DFT results

[HSE06] V3O5F (#4): largest sphere-integrated V moment magnitude = 1.50 μ_B
[r2SCAN+rVV10] C14H10O2N2Br2 (#2): average Bader volume of C = 9.8 Å3, average Bader volume of H = 5.3 Å3, average Bader volume of O = 17.2 Å3, average Bader volume of N = 14.2 Å3, average Bader volume of Br = 36.2 Å3
[r2SCAN] TiCuZn (#189): ħω_p (intraband, unscreened) = 2.83 eV, minimum principal-axis bare plasma energy ħω_p,min = 1.80 eV, energy of the lowest-lying plasmon = 14.71 eV, −ε_1/ε_2 at 633 nm = 0.17, total solar absorptance of an opaque surface = 40 %, fraction of daylight transmitted by a 10-nm-thick film = 22 %
[r2SCAN] CaZnIn3 (#107): Zn quadrupolar coupling constant C_Q (absolute value) = 6.89 MHz, highest Zn NQR frequency = 2.07 MHz
[r2SCAN+rVV10] CaBr4 (#2): average Ca Bader charge = 1.57 e, average Br Bader charge = -0.39 e
[r2SCAN+rVV10] SrLaY2Se4 (#10): E_form = -2.17 eV/atom
[r2SCAN] Sc7CCl12 (R3): occupation n_3d per Sc atom = 1.7, centre of gravity of the occupied Sc 3d states with respect to the Fermi energy = -3.33 eV, occupation n_2p per C atom = 3.5, centre of gravity of the occupied C 2p states with respect to the Fermi energy = -3.18 eV, occupation n_3p per Cl atom = 5.4, centre of gravity of the occupied Cl 3p states with respect to the Fermi energy = -5.86 eV
[r2SCAN] PrTiGe (#129): largest sphere-integrated spin magnetic moment (4f moments omitted) = 0.86 μ_B
[r2SCAN shifted to the HSE06 gap] AgNpTiO6 (#163): n_o(589 nm) = 3.28, refractive index at 589 nm for light polarized along c = 2.98
[r2SCAN + spin-orbit coupling] LiBF4·H2O (#52): spin splitting of the valence band = 0.00 meV, linear-in-k valence-band spin-splitting parameter = 0.00 eV Å, spin-splitting energy ΔE (CB) = 0.00 meV, linear spin-splitting coefficient of the conduction band = 0.00 eV Å
[r2SCAN] CaLa2Rh2 (#127): La–Rh nearest-neighbor distance = 3.01 Å, Ca–Rh nearest-neighbor distance = 3.08 Å
[r2SCAN+rVV10] r-boron nitride: electron DOS mass m_de = 1.6 m₀, conduction band effective density of states N_c at 300 K = 5.1e+19 per cm³, hole effective mass m_h* = 0.94 m₀, hole DOS mass m_dh = 6.1 m₀, effective density of states in the valence band at 300 K = 3.8e+20 per cm³
[r2SCAN] VNiAu (#107): d ln μ/d ln V of the magnetic moment μ = 2.10, bulk modulus B = 179 GPa
[r2SCAN] Nb4AgAu5 (#123): second-order elastic constant C11 = 247 GPa, second-order elastic constant C12 = 126 GPa, second-order elastic constant C13 = 141 GPa, second-order elastic constant C33 = 245 GPa, second-order elastic constant C44 = 85.7 GPa, second-order elastic constant C66 = 36.6 GPa
[r2SCAN] Na3CeSb2S6 (C2/m): m_e* along a = 1.2 m₀, electron effective mass m_e* along the b direction = 1.4 m₀, out-of-plane (⊥ ab) electron effective mass m* = 8.1 m₀
[r2SCAN+rVV10 shifted to the HSE06 gap] Cs2TcI4Br2 (C2/m): computed absorption edge offset above E_g = 0.23 eV, direct absorption edge (α = 10 μm⁻¹) = 2.20 eV, coefficient of direct absorption for 589 nm light = 1.6 per μm, limiting efficiency of a 0.5-micrometre-thick solar cell based on the direct absorption spectrum = 19.2 %
[r2SCAN] Sr2AuGe (#123): average Bader volume of Sr = 19.7 Å3, average Bader volume of Au = 35.3 Å3, average Bader volume of Ge = 37.1 Å3
[r2SCAN] strontium selenate (#63): E above hull = 15 meV/atom, cohesive energy = 4.46 eV/atom, ρ_calc = 4.03 g/cc [measured: SrSeO4 (P21/c): density = 4.25 g/cm³]
[r2SCAN] CaAu4In (#65): occupation n_5d per Au atom = 9.8, centre of gravity of the occupied Au 5d states with respect to the Fermi energy = -4.50 eV, occupation n_5s per In atom = 1.4, centre of gravity of the occupied In 5s states with respect to the Fermi energy = -5.90 eV, occupation n_5p per In atom = 2.5, centre of gravity of the occupied In 5p states with respect to the Fermi energy = -3.63 eV
[r2SCAN+rVV10] BaCuAsSe3 (P21/m): E_form = -0.86 eV/atom
[r2SCAN] V3WMo3 (#11): tungsten electric field gradient (V_zz) = -1.43 ×10²¹ V/m², (V_xx − V_yy)/V_zz at the W site = 0.97
[r2SCAN] Zr5AuSb3 (#193): antimony electric field gradient (V_zz) = 4.06 ×10²¹ V/m², (V_xx − V_yy)/V_zz at the Sb site = 0.44, Sb quadrupolar coupling constant C_Q (absolute value) = 53.3 MHz, highest Sb NQR frequency = 15.5 MHz
[r2SCAN] SrCaW2O8 (#119): effective mass of electrons = 1.20 m₀
[r2SCAN] TiNiIrZn (F-43m): Ni–Zn nearest-neighbor distance = 2.59 Å, Ti–Ir nearest-neighbor distance = 2.59 Å, Ti–Ni nearest-neighbor distance = 2.59 Å
[r2SCAN shifted to the HSE06 gap] M-type terbium tantalate (remark: 4f levels left out): direct absorption edge (α = 1 μm⁻¹) = 6.01 eV, computed absorption edge offset above E_g = 0.28 eV, direct absorption edge (α = 10 μm⁻¹) = 6.28 eV, coefficient of direct absorption for 589 nm light = 0.00 per μm, limiting efficiency of a 0.5-micrometre-thick solar cell based on the direct absorption spectrum = 0.0 %
[r2SCAN] Ti6ZnAl2 (C2/m): average Bader volume of Ti = 14.2 Å3, average Bader volume of Zn = 19.5 Å3, average Bader volume of Al = 21.2 Å3
[r2SCAN+rVV10] NiP2S6 (C2): intralayer electron effective mass = 0.98 m₀, electron DOS mass m_de = 2.1 m₀, conduction band effective density of states N_c at 300 K = 7.7e+19 per cm³, gap to the next-higher conduction band = 0.28 eV, hole effective mass m_h* = 1.6 m₀, hole effective mass parallel to the layers = 1.2 m₀
[r2SCAN] Ba2InV3O11 (#14): E above hull = 16 meV/atom, cohesive energy = 5.81 eV/atom, ρ_calc = 4.72 g/cc
[r2SCAN+rVV10] BiTeCl (P63mc): electron effective mass in the ab plane = 0.17 m₀, m_e* along c = 0.89 m₀ [measured: BiTeCl (P63mc): electron mass = 0.2 m_e (doped, in the basal plane, Shubnikov-de Haas oscillations), electron mass = 0.191 m_e (doped, in the basal plane, Shubnikov-de Haas oscillations)]
[r2SCAN] BaPd2Zn2 (#139): bandwidth of hyperbolic dispersion = 0.00 eV, average imaginary part of the interband relative permittivity (800–2500 nm) = 27
[r2SCAN+rVV10] C28H28Cl2Sn2 (P-1): bulk/shear modulus ratio = 2.71, longitudinal wave velocity = 2.87 km s⁻¹, sound velocity v_T (shear mode) = 1.43 km s⁻¹, Debye velocity = 1.60 km s⁻¹, Θ_D = 217 K, κ_L,min = 0.66 W m⁻¹ K⁻¹
[r2SCAN] Zr4Cr4MnFe3 (#38): closest Cr–Cr contact distance = 2.46 Å, closest Fe–Fe contact distance = 2.47 Å, Mn–Fe nearest-neighbor distance = 2.51 Å, Cr–Fe nearest-neighbor distance = 2.52 Å, Zr–Fe nearest-neighbor distance = 2.95 Å, Zr–Mn nearest-neighbor distance = 2.96 Å